Computed values

1. CaMgGe2P4 in I-4: WC calculated energy gap 1.0 eV
2. Ta3MoC4 in R-3m: PET-MAD-S 1.6 (machine-learned potential) polycrystalline shear modulus in the Voigt-Reuss-Hill approximation 140.1 GPa, E_Hill 357.3 GPa, c11 442.4 GPa, c12 154.8 GPa, c13 201.3 GPa, c33 383.1 GPa
3. TiMoTaSe6 in P3m1: BEEF-vdW enthalpy of formation -0.7 eV/atom
4. C2N2Se3 in Pnma: HSE06+D3(BJ) calculated energy gap 2.9 eV
5. ZnN6 in C2, at 6 gigapascals: r2SCAN meta-GGA cell volume per atom 11 Å³ per atom
6. ordered AlTe0.5Se0.5 in P3m1: HSE06+D3 calculated energy gap 1.8 eV
7. Pb3Mg3S2Se4 in P-3m1: DFT-LDA (remark: doubtful: it includes the strain energy of another functional's geometry) enthalpy of formation -0.9 eV/atom
8. ZnSe in I4/m: DD-RSH-CAM calculated Eg^dir 3.003 eV; vs observed: ZnSe (F-43m): band gap 2.7 eV (bulk)
9. Ag8Bi2Sb in C2/m: MACE-MPA-0 (machine-learned potential) enthalpy of formation 0.1 eV/atom
10. FePt4Pd4 in I4/mmm: PET-OMat-S (machine-learned potential) (remark: without LO-TO splitting) maximum zone-center phonon frequency (no LO-TO splitting) 214 cm⁻¹
11. 3C-SiC, biaxially strained by +2% in the (111) plane: DFT (PBEsol) cell volume per atom 11 Å³ per atom; vs observed: unstrained SiC (F-43m): volume 10.35 Å³/atom (diffraction)
12. Mg2Al in Cmcm: SevenNet-l3i5 (machine-learned potential) enthalpy of formation 0.0 eV/atom
13. In2O in Fd-3m: HSE06 hybrid DFT calculated Eg^dir 1.017 eV
14. B3 BeTe, sheared by +6.75% between the [110] and [001] axes: DFT (PBEsol) calculated energy gap 1.4 eV; vs observed: unstrained BeTe (F-43m): band gap 2.8 eV (indirect)
15. Hf4FeZn3 in P4/mmm, antiferromagnetic order between adjacent (110) planes: DFT (PBEsol) mass density 12.04 g/cm^3, avg. NN distance rNN 2.769 angstrom
16. NaCuNiSe2 in Cm: SevenNet-0 (machine-learned potential) bulk modulus B0 46 GPa
17. Ca3HfMn2O9 in P-3m1: DFT (PBEsol) (remark: doubtful) electron effective mass 3.19 m_e
18. MnTe2 in R-3m, -1.6% biaxial strain in the (0001) plane: rMS-RPBEl magnetic moment 1.0 Bohr magnetons per atom
19. V15Nb in Cmmm: r2SCAN meta-GGA density of electronic states g(E) within roughly 0.4 eV on either side of the Fermi level 1.562 states/eV per atom
20. K2BaCd2Se4 in C2/m: PET-OMat-S (machine-learned potential) cell volume per atom 34 Å³ per atom
21. D022 NbAl3 in I4/mmm, biaxially strained by -1% in the (110) plane: DFT-LDA calculated energy gap 0.0 eV; vs observed: unstrained NbAl3 (tI8 (Al3Ti type), I4/mmm): band gap 0 eV (a metal, no gap)
22. YSc4Ru5 in P4/mmm: MACE-MPA-0 (machine-learned potential) polycrystalline shear modulus in the Voigt-Reuss-Hill approximation 47.42 GPa, E_Hill 127.0 GPa, c11 241.5 GPa, c12 65.54 GPa, c13 76.37 GPa, c33 264.4 GPa
23. AuAgPd2In in R3m, same cell size and shape as AuAgCu2In: OFR2 density of electronic states g(E) within roughly 0.2 eV on either side of the Fermi level 0.370 states/eV per atom
24. orthorhombic AgCNS, +2% [001] uniaxial strain: rSCAN hole effective mass mh* harmonically averaged over directions 0.960 m_e